{"formula": "Co2AsI", "sg": "P-6m2", "xc": "DFT (PBE)", "density of states within about 0.2 eV of the Fermi energy [states/eV per atom]": 0.809, "avg. Fermi velocity v_F [10⁵ m/s]": 2.928}
{"formula": "TaNiSi(110) surface", "sg": "No. 216", "case": "d_slab = 7.9 Å", "xc": "DFT (PBEsol)", "work function [eV]": 4.91}
{"formula": "Co2NiSi6", "sg": "P-3m1", "case": "(11-20) surface, 3.8 Å film", "xc": "DFT (PBE)", "work function [eV]": 4.69}
{"formula": "Au2CuSn3", "sg": "P-3m1", "xc": "r2SCAN meta-GGA", "remark": "doubtful: it includes the strain energy of another functional's geometry", "E_form [eV atom⁻¹]": -0.10}
{"formula": "Ca₂Pt₃O₈", "sg": "No. 166", "xc": "SevenNet-0 (machine-learned potential)", "mean atomic volume [Å3/atom]": 13.7, "observed": "volume 13.13 Å³/atom (diffraction)"}
{"formula": "HfVO4", "sg": "Cmmm", "case": "(010) surface, 6.6 Å film", "xc": "DFT (PBEsol)", "work function [eV]": 5.03}
{"formula": "Cu₂ScGaO₄", "sg": "No. 164", "xc": "DFT (PBEsol)", "mean clamped-ion dielectric constant": 6.064, "orientationally averaged refractive index in the long-wavelength limit": 2.463}
{"formula": "GaAlN₂(010) surface", "sg": "No. 8", "case": "d_slab = 4.7 Å", "xc": "DFT (PBEsol)", "surface energy per unit area [J/m^2]": 2.24}
{"formula": "Mo₂TeSSe₂", "case": "sheet", "xc": "r2SCAN meta-GGA", "electron band mass [m_0]": 0.48}
{"formula": "KCl (potassium chloride)", "case": "(110) film, t ≈ 11 Å, outermost K atoms replaced with Ag", "xc": "r2SCAN meta-GGA", "EA [eV]": 4.45}
{"formula": "GeSi₇", "sg": "No. 160", "case": "substitutional Ga on the Si site (site 7 of 7), substitution level 1/28", "xc": "MACE-MPA-0 (machine-learned potential)", "substitution energy E_sub [eV]": 0.35}
{"formula": "In3PSb2", "sg": "P3m1", "case": "(11-20) surface, 8.9 Å film", "xc": "PET-OMAD-S (machine-learned potential)", "surface energy per unit area [J/m^2]": 0.41}
{"formula": "Ni₂Ge (dinickel germanide)", "sg": "No. 194", "xc": "DFT (PBEsol)", "cell parameter a [angstrom]": 3.972, "unit-cell edge length c [angstrom]": 5.007, "density ρ [g/cm3]": 9.223, "avg. NN distance r_NN [angstrom]": 2.363, "separation of the closest pair of atoms [angstrom]": 2.293, "observed": "a = 3.96 Å (NiAs type)"}
{"formula": "Al4SnO8", "sg": "C2/m", "case": "neutral O vacancy (next to 3 Al), 26-atom cell, from the pure elements", "xc": "revPBE", "remark": "doubtful: it includes the strain energy of another functional's geometry", "ΔE_f [eV]": 5.89}
{"formula": "Pb₂ZrTiO₆ (PZT 50/50)", "sg": "No. 99", "xc": "DFT (PBEsol)", "mean atomic volume [Å3/atom]": 13.4}
{"formula": "SnSSe", "sg": "No. 8", "xc": "r2SCAN+D3(BJ)", "mean atomic volume [Å3/atom]": 24.7}
{"formula": "Lu₂YN₃(010) surface", "sg": "No. 71", "case": "d_slab = 9.6 Å", "xc": "r2SCAN meta-GGA", "surface energy per unit area [J/m^2]": 1.25}
{"formula": "K₃BiO₃", "sg": "No. 198", "case": "substitutional Pb on the Bi site, substitution level 1/4", "xc": "DFT (PBEsol)", "cell parameter a [angstrom]": 8.356, "average distance from the dopant site to its 3 nearest neighbors [angstrom]": 2.111, "volumetric strain based on volume per atom [%]": 0.047}
{"formula": "In₅Sb₄Bi(11-20) surface", "sg": "No. 160", "case": "d_slab = 9.3 Å", "xc": "PBE+D3", "EA [eV]": 3.55}
{"formula": "Ag₅CuSn₂", "sg": "No. 6", "case": "substitutional Cd on the Sn site (site 4 of 4), dopant: Cd, 12.5%", "xc": "r2SCAN meta-GGA", "density of states within about 0.4 eV of the Fermi energy [states/eV per atom]": 0.270}
{"formula": "CoPt", "case": "(001) film, about 9 Å thick ({311} on the underlying cubic axes), with Ir for the outermost Pt", "xc": "r2SCAN meta-GGA", "net spin moment [μ_B/atom]": 1.41}
{"formula": "Ga2AlB2P5", "sg": "R3m", "xc": "PET-OMat-S (machine-learned potential)", "remark": "without LO-TO splitting", "top zone-centre optical mode [cm⁻¹]": 749}
{"formula": "PbSiGe₂", "sg": "No. 156", "case": "neutral Si antisite on the Ge site (next to 3 Ge and 1 Pb), cell size N_atoms = 32", "xc": "DFT (PBEsol)", "remark": "doubtful", "density of states within about 0.4 eV of the Fermi energy [states/eV per atom]": 0.136}
{"formula": "SnSi₂GeO₈", "sg": "No. 47", "xc": "r2SCAN meta-GGA", "remark": "doubtful: it includes the strain energy of another functional's geometry", "E_form [eV atom⁻¹]": -2.23}